formula & space group & system & functional & remark & result & measured \\
\hline
antiperovskite OSnSr3 & Pm-3m & - & r²SCAN & - & volumetric mass density 4.842 g/cc; mean nearest-neighbour distance 2.787 angstrom; cell length a 5.147 angstrom; mean nearest-neighbour (NN) distance of strontium for a coordination number of 2 2.574 angstrom & density 4.78 g/cm³ (perovskite type), a = 5.138 Å (cubic antiperovskite, X-ray diffraction) \\
La2MgO6Si & R-3 & - & r²SCAN & - & volumetric mass density 6.399 g/cc; mean nearest-neighbour distance 1.961 angstrom; cell length a 5.399 angstrom; c-axis length 13.14 angstrom; mean La-site bond distance (CN = 3) 2.504 angstrom & - \\
FeMn4Ge3 & P4/mmm & - & GGA-PBEsol & - & volumetric mass density 8.594 g/cc; mean nearest-neighbour distance 2.485 angstrom; cell length a 2.968 angstrom; c-axis length 10.82 angstrom; mean Mn-site bond distance (CN = 14) 2.662 angstrom & - \\
AlRu5 & P-62m & - & r²SCAN & - & volumetric mass density 10.83 g/cc; mean nearest-neighbour distance 2.659 angstrom; cell length a 4.673 angstrom; c-axis length 4.317 angstrom; mean Ru-site bond distance (CN = 12) 2.680 angstrom & - \\
In3AlSbAs3 & Amm2 & - & r²SCAN & - & volumetric mass density 5.208 g/cc; mean nearest-neighbour distance 2.577 angstrom; cell length a 4.337 angstrom; lattice constant b 8.632 angstrom; c-axis length 12.23 angstrom; mean Al-site bond distance (CN = 4) 2.567 angstrom & - \\
Cs2MoOF5 & I4mm & - & HSE & - & volumetric mass density 3.909 g/cc; mean nearest-neighbour distance 2.182 angstrom; cell length a 6.589 angstrom; c-axis length 9.252 angstrom; average distance from the F site to the atoms in its nearest-neighbour shell 1.967 angstrom & - \\
rock salt germanium selenide & - & - & r²SCAN & - & volumetric mass density 5.675 g/cc; mean nearest-neighbour distance 2.810 angstrom; cell length a 5.619 angstrom; mean Se-site bond distance (CN = 6) 2.810 angstrom & a = 5.73 Å (high-temperature cubic B1); GeSe (Pnma): density 5.6 g/cm³ \\
AsOCl (arsenic oxychloride) & P4/nmm & - & HSE06+D3 & - & volumetric mass density 4.379 g/cc; mean nearest-neighbour distance 2.324 angstrom; cell length a 3.489 angstrom; mean As-site bond distance (CN = 4) 2.073 angstrom & - \\
cubic copper nitride & - & +2.25% biaxial strain in the (001) plane & HSE & - & volumetric mass density 5.896 g/cc; mean nearest-neighbour distance 1.921 angstrom; minimum first-shell coordination distance d_min of N 1.891 angstrom; maximum distance from N to its first-shell neighbors 1.952 angstrom; out-of-plane strain normal to (001) -0.964 % & unstrained Cu3N (D0_9, Pm-3m): density 5.84 g/cm³ \\
HfO8Sn3 & P2 & - & r²SCAN & - & volumetric mass density 7.656 g/cc; mean nearest-neighbour distance 2.034 angstrom; cell length a 4.799 angstrom; lattice constant b 5.730 angstrom; c-axis length 5.227 angstrom; β (conventional cell) 90.76 degrees & - \\
In2Pd & R-3m & - & GGA-PBEsol & - & volumetric mass density 9.194 g/cc; mean nearest-neighbour distance 2.756 angstrom; cell length a 3.260 angstrom; c-axis length 19.78 angstrom; mean Pd-site bond distance (CN = 12) 3.008 angstrom & - \\
Heusler FeCo2Sn & Fm-3m & - & r²SCAN & - & volumetric mass density 9.169 g/cc; mean nearest-neighbour distance 2.581 angstrom; cell length a 5.961 angstrom; mean Sn-site bond distance (CN = 8) 2.581 angstrom & - \\
In2LuSc3Zn2 & I4mm & - & r²SCAN & - & volumetric mass density 6.661 g/cc; mean nearest-neighbour distance 2.943 angstrom; cell length a 4.877 angstrom; c-axis length 14.05 angstrom; mean nearest-neighbour (NN) distance of scandium for a coordination number of 13 3.153 angstrom; mean nearest-neighbour (NN) distance of lutetium for a coordination number of 13 3.178 angstrom & - \\
Sc2InN3 & P-3m1 & - & r²SCAN & - & volumetric mass density 5.751 g/cc; mean nearest-neighbour distance 2.266 angstrom; cell length a 3.240 angstrom; c-axis length 7.839 angstrom; mean In-site bond distance (CN = 6) 2.318 angstrom & - \\
CdMg2SnTe4 & P2/m & - & r²SCAN & - & volumetric mass density 5.776 g/cc; mean nearest-neighbour distance 3.003 angstrom; cell length a 7.436 angstrom; lattice constant b 4.315 angstrom; c-axis length 7.497 angstrom; β (conventional cell) 109.2 degrees & - \\
Se2Te2VZr & P2/m & - & r2SCAN+rVV10 & - & volumetric mass density 5.990 g/cc; mean nearest-neighbour distance 2.657 angstrom; cell length a 6.414 angstrom; lattice constant b 3.696 angstrom; c-axis length 6.500 angstrom; β (conventional cell) 92.41 degrees & - \\
Ga5AlSb4As2 & P3m1 & - & r²SCAN & - & volumetric mass density 5.133 g/cc; mean nearest-neighbour distance 2.547 angstrom; cell length a 4.251 angstrom; c-axis length 20.93 angstrom; mean Sb-site bond distance (CN = 4) 2.659 angstrom & - \\
In7PbSn & P312 & - & r²SCAN & - & volumetric mass density 7.706 g/cc; mean nearest-neighbour distance 3.303 angstrom; cell length a 5.900 angstrom; c-axis length 8.074 angstrom; mean nearest-neighbour (NN) distance of tin for a coordination number of 12 3.372 angstrom; mean nearest-neighbour (NN) distance of lead for a coordination number of 12 3.383 angstrom & - \\
Al2AsB3N4 & Imm2 & - & r²SCAN & - & volumetric mass density 3.966 g/cc; mean nearest-neighbour distance 1.770 angstrom; cell length a 2.935 angstrom; lattice constant b 2.943 angstrom; c-axis length 21.07 angstrom; mean As-site bond distance (CN = 4) 1.966 angstrom & - \\
H5KNa2Zn & Immm & - & r²SCAN & - & volumetric mass density 2.229 g/cc; mean nearest-neighbour distance 2.072 angstrom; cell length a 3.650 angstrom; lattice constant b 5.780 angstrom; c-axis length 10.98 angstrom; mean Zn-site bond distance (CN = 6) 1.871 angstrom & - \\
příbramite (CuSbSe2) & Pnma & - & r²SCAN & - & volumetric mass density 5.926 g/cc; mean nearest-neighbour distance 2.448 angstrom; cell length a 6.394 angstrom; lattice constant b 3.993 angstrom; c-axis length 15.07 angstrom; average distance from the Se site to the atoms in its nearest-neighbour shell 2.446 angstrom & - \\
AuHfPt2 & I4/mmm & - & r²SCAN & - & volumetric mass density 19.09 g/cc; mean nearest-neighbour distance 2.863 angstrom; mean nearest-neighbour (NN) distance of platinum for a coordination number of 12 2.866 angstrom & - \\
Ir2Ni2GeSi & P4mm & - & r²SCAN & - & volumetric mass density 13.13 g/cc; mean nearest-neighbour distance 2.350 angstrom; cell length a 3.548 angstrom; c-axis length 6.054 angstrom; mean Ir-site bond distance (CN = 13) 2.777 angstrom & - \\
CsK2Nb2O8Y & P-3m1 & - & r²SCAN & - & volumetric mass density 3.948 g/cc; mean nearest-neighbour distance 2.070 angstrom; cell length a 6.170 angstrom; c-axis length 7.831 angstrom; average K nearest-neighbor distance 2.580 angstrom; average Cs nearest-neighbor distance 3.167 angstrom & - \\
Ga2Pt3Sr & P6/mmm & - & r²SCAN & - & volumetric mass density 12.24 g/cc; mean nearest-neighbour distance 2.686 angstrom; cell length a 5.664 angstrom; c-axis length 3.964 angstrom; mean Ga-site bond distance (CN = 6) 2.570 angstrom & - \\
Al5B2P2Sb5 & R3m & - & r²SCAN & - & volumetric mass density 4.112 g/cc; mean nearest-neighbour distance 2.429 angstrom; cell length a 4.058 angstrom; c-axis length 70.29 angstrom; average distance from the Sb site to the atoms in its nearest-neighbour shell 2.529 angstrom & - \\
NO2SrV & P4mm & - & r²SCAN & - & volumetric mass density 4.902 g/cc; mean nearest-neighbour distance 1.931 angstrom; cell length a 3.731 angstrom; c-axis length 4.491 angstrom; mean V-site bond distance (CN = 5) 1.860 angstrom & - \\
RuPt2AgAl2 & P-4m2 & - & r²SCAN & - & volumetric mass density 10.33 g/cc; mean nearest-neighbour distance 2.551 angstrom; cell length a 4.137 angstrom; c-axis length 6.134 angstrom; mean Ag-site bond distance (CN = 4) 2.657 angstrom & - \\
HfSnSe4 & P-3m1 & 2 + 2 superlattice & r2SCAN+D3(BJ) & - & volumetric mass density 6.577 g/cc; mean nearest-neighbour distance 2.688 angstrom; cell length a 3.788 angstrom; c-axis length 24.91 angstrom; mean nearest-neighbour (NN) distance of tin for a coordination number of 6 2.701 angstrom; mean nearest-neighbour (NN) distance of hafnium for a coordination number of 6 2.676 angstrom & - \\
BeCd3TeSe3 & R3m & - & HSE & - & volumetric mass density 5.473 g/cc; mean nearest-neighbour distance 2.444 angstrom; cell length a 8.440 angstrom; c-axis length 10.49 angstrom; average Se nearest-neighbor distance 2.283 angstrom; average Te nearest-neighbor distance 2.475 angstrom & - \\
Cr2InN3Y6 & C2/m & - & GGA-PBEsol & not the ground state & volumetric mass density 5.578 g/cc; mean nearest-neighbour distance 2.594 angstrom; cell length a 5.930 angstrom; lattice constant b 10.26 angstrom; c-axis length 8.018 angstrom; β (conventional cell) 104.2 degrees & - \\
ordered TiS1.5Te0.5 & P3m1 & - & rVV10 & - & volumetric mass density 4.020 g/cc; mean nearest-neighbour distance 2.502 angstrom; cell length a 3.526 angstrom; c-axis length 12.26 angstrom; mean Ti-site bond distance (CN = 6) 2.539 angstrom & - \\